With DFT (r2SCAN), we obtain for intermetallic Cd<sub>3</sub>Pt<sub>4</sub>Ga (space group I4/mmm, tetragonal) a volume per atom of 16 Å3/atom.

Calculations on SnPbSi<sub>2</sub>O<sub>8</sub> (space group C2/m, monoclinic) with r²SCAN+rVV10 yield a volume per atom of 10 Å3/atom.

Calculations on Fr2CuAgTiS4 (space group C222) with SCAN+rVV10 yield a volume per atom of 27 Å3/atom.

Calculations on rubidium sodium indium iodide (Rb<sub>2</sub>NaInI<sub>4</sub>) (space group P2/m, monoclinic) with vdW-DF2 yield a volume per atom of 47 Å3/atom.

With optB88-vdW, we obtain for barium strontium tungsten oxide (Ba<sub>2</sub>SrWO<sub>6</sub>) (space group Fm-3m, cubic) a volume per atom of 16 Å3/atom.

Calculations on Cu2HgGeS2Te2 (space group C2) (+1% biaxial strain in the (010) plane) with DFT (r2SCAN) yield a volume per atom of 24 Å3/atom.

Calculations on SnSi3 (space group Cm) (+1.5% biaxial strain in the (001) plane) with hybrid DFT (HSE06) yield a volume per atom of 24 Å3/atom.

With r²SCAN+rVV10, we obtain for KNaMg2Sn4O10F2 (space group C2/m) a volume per atom of 15 Å3/atom.

Calculations on intermetallic AuAg<sub>4</sub>Sn (space group C2/m, monoclinic) with hybrid DFT (HSE06) yield a volume per atom of 19 Å3/atom.

With DFT (r2SCAN), we obtain for intermetallic Zr<sub>4</sub>NiPd (space group P4/mmm, tetragonal) a volume per atom of 19 Å3/atom.

Calculations on molybdenum monocarbide (space group Cmcm, orthorhombic) (at 12 GPa) with DFT (LDA) yield a volume per atom of 10 Å3/atom.

Calculations on Nb5TaIr2 (space group P-4m2) with DFT (PBEsol) yield a volume per atom of 17 Å3/atom.

With hybrid DFT (HSE06), we obtain for Mg5CdZn2O8 (space group P4/mmm) (at 10 GPa) a volume per atom of 10 Å3/atom.

Calculations on strontium gallium phosphide (SrGa<sub>2</sub>P<sub>2</sub>) (space group R-3m, rhombohedral) with DFT (r2SCAN) yield a volume per atom of 22 Å3/atom.

With r²SCAN+D3(BJ), we obtain for thallium niobium oxide (TlNbO<sub>4</sub>) (space group P2/c, monoclinic) a volume per atom of 13 Å3/atom.

With r²SCAN+rVV10, we obtain for TiSi<sub>3</sub>O<sub>8</sub> (space group Pmmm, orthorhombic) a volume per atom of 8 Å3/atom.

Calculations on Ba<sub>2</sub>SbAsO<sub>6</sub> (space group Fm-3m, cubic) with DFT (LDA) yield a volume per atom of 14 Å3/atom.

With MACE-MPA-0 (machine-learned potential), we obtain for intermetallic Cu<sub>3</sub>Sn (space group I4/mmm, tetragonal) a volume per atom of 14 Å3/atom. In experiments on Cu3Sn (Cmcm), the volume is 14.29 Å³/atom (293 K, diffraction).

With DFT (r2SCAN), we obtain for IrRhZnGa (space group F-43m) a volume per atom of 13 Å3/atom.

Calculations on cadmium selenide (space group R3m, rhombohedral) with DFT (PBEsol) yield a volume per atom of 28 Å3/atom. Measurements on CdSe (P63mc) find a volume of 28.05 Å³/atom (diffraction).

Calculations on intermetallic VCu (space group Pm-3m, cubic) with rSCAN yield a volume per atom of 13 Å3/atom.

Calculations on Ca2AuO2Br (space group R-3m) with DFT (PBEsol) yield a volume per atom of 19 Å3/atom.

Calculations on sodium magnesium arsenide (NaMgAs) (space group P4/nmm, tetragonal) with DFT (r2SCAN) yield a volume per atom of 23 Å3/atom. In the lab, it shows a volume of 23.18 Å³/atom (diffraction).

Calculations on Li2InAlSeS3 (space group P1) with DFT (r2SCAN) yield a volume per atom of 22 Å3/atom.

With DFT (PBEsol), we obtain for K<sub>6</sub>Cu<sub>2</sub>IBr<sub>3</sub> (space group C2, monoclinic) a volume per atom of 37 Å3/atom.

Calculations on Ba3SrAu2O4Br2 (space group Cm) with optB88-vdW yield a volume per atom of 26 Å3/atom.

Calculations on Cu<sub>2</sub>CdSiTe<sub>2</sub>S<sub>2</sub> (space group Fmm2, orthorhombic) with DFT (PBEsol) yield a volume per atom of 23 Å3/atom.

Calculations on monoclinic SnBaK4Se2Te2 (space group Pm, No. 6) with PET-OMat-S+D3(BJ) (machine-learned potential) yield a volume per atom of 43 Å3/atom.

Calculations on calcite (calcium carbonate) ((10-10) biaxial strain, ε = +0.75%) with DFT (PBEsol) yield a volume per atom of 12 Å3/atom. Experiment gives unstrained CaCO3 (R-3c) a volume of 12.26 Å³/atom (diffraction).

With PET-MAD-S 1.6 (machine-learned potential), we obtain for Sn<sub>3</sub>SeS<sub>2</sub> (space group C2/m, monoclinic) a volume per atom of 26 Å3/atom.

With PET-OMat-S (machine-learned potential), we obtain for scandium aluminum nitride (ScAlN<sub>2</sub>) (space group P4/mmm, tetragonal) (at 3 GPa) a volume per atom of 10 Å3/atom.

With MS0, we obtain for SrCuAgGeS3Se (space group P1) a volume per atom of 23 Å3/atom.